DFT results

Ba₄TeSe₃ (space group Pm3̄m) was studied in MACE-MPA-0 (machine-learned potential), where its longitudinal acoustic velocity (polycrystalline average) equals 3.619 km s⁻¹, its speed of sound (shear waves, polycrystal) equals 2.091 km s⁻¹ and its Debye temperature from elastic wave velocities equals 203.8 K.

Mo2Co (space group Fm-3m) was studied in EAM (force field) (remark: doubtful: the cell is unstable against strain in DFT), where its longitudinal acoustic velocity (polycrystalline average) equals 5.088 km s⁻¹, its speed of sound (shear waves, polycrystal) equals 2.149 km s⁻¹ and its Debye temperature from elastic wave velocities equals 280.6 K.

rock-salt BaSe (space group Fm-3m) was studied in PET-OMAD-S (machine-learned potential), where its longitudinal acoustic velocity (polycrystalline average) equals 3.617 km s⁻¹, its speed of sound (shear waves, polycrystal) equals 2.012 km s⁻¹ and its Debye temperature from elastic wave velocities equals 203.3 K.

rock-salt ScN (space group Fm3̄m) was studied in GGA-PBE, where its longitudinal acoustic velocity (polycrystalline average) equals 9.770 km s⁻¹, its speed of sound (shear waves, polycrystal) equals 6.050 km s⁻¹ and its Debye temperature from elastic wave velocities equals 880.6 K. In the lab, it shows a Debye temperature of 721 K.

Within GGA-PBE, Cu (remark: doubtful) is found to have a longitudinal acoustic velocity (polycrystalline average) of 5.005 km s⁻¹, a speed of sound (shear waves, polycrystal) of 2.440 km s⁻¹ and a Debye temperature from elastic wave velocities of 357.8 K. When it is measured, the longitudinal speed of sound is 5.01 km/s (298 K), the transverse speed of sound is 2250 m/s (polycrystal, ultrasonic) and the Debye temperature is 315 K (3-layer polytype, calorimetric, Debye curve matched to heat capacity at half of 3R).

Ca6TiO8 (space group Fm-3m) was studied in SevenNet-0 (machine-learned potential), where its longitudinal acoustic velocity (polycrystalline average) equals 7.560 km s⁻¹, its speed of sound (shear waves, polycrystal) equals 4.374 km s⁻¹ and its Debye temperature from elastic wave velocities equals 595.2 K.

Within PET-OMat-S (machine-learned potential), CuCoAl₂ (space group Fm3̄m) is found to have a longitudinal acoustic velocity (polycrystalline average) of 6.188 km s⁻¹, a speed of sound (shear waves, polycrystal) of 3.212 km s⁻¹ and a Debye temperature from elastic wave velocities of 462.5 K.

Al2Ru (space group Fm-3m) was studied in PET-OMat-S (machine-learned potential), where its longitudinal acoustic velocity (polycrystalline average) equals 5.836 km s⁻¹, its speed of sound (shear waves, polycrystal) equals 2.608 km s⁻¹ and its Debye temperature from elastic wave velocities equals 342.2 K. Experimentally, Al2Ru (orthorhombic TiSi2 type, Fddd) has a Debye temperature of 520 K (ceramic, from elastic constants, ultrasonic pulse echo).

Within SevenNet-l3i5 (machine-learned potential), ZrC (space group Fm3̄m) (at the lattice parameters of TiC) is found to have a longitudinal acoustic velocity (polycrystalline average) of 10.51 km s⁻¹, a speed of sound (shear waves, polycrystal) of 5.560 km s⁻¹ and a Debye temperature from elastic wave velocities of 853.7 K. In experiments on unstrained ZrC (NaCl type, Fm-3m), the Debye temperature is 649 K (calorimetric).

Within PET-MAD-S 1.6+D3(BJ) (machine-learned potential), GeC (space group F4̄3m) (at the lattice parameters of SiC) is found to have a longitudinal acoustic velocity (polycrystalline average) of 9.331 km s⁻¹, a speed of sound (shear waves, polycrystal) of 5.173 km s⁻¹ and a Debye temperature from elastic wave velocities of 790.1 K.

rock-salt GeSe (space group Fm3̄m) was studied in DFT-LDA, where its longitudinal acoustic velocity (polycrystalline average) equals 4.881 km s⁻¹, its speed of sound (shear waves, polycrystal) equals 2.953 km s⁻¹ and its Debye temperature from elastic wave velocities equals 347.6 K.

TaW (space group Pm3̄m) was studied in GGA-PBE, where its longitudinal acoustic velocity (polycrystalline average) equals 4.393 km s⁻¹, its speed of sound (shear waves, polycrystal) equals 2.008 km s⁻¹ and its Debye temperature from elastic wave velocities equals 261.8 K.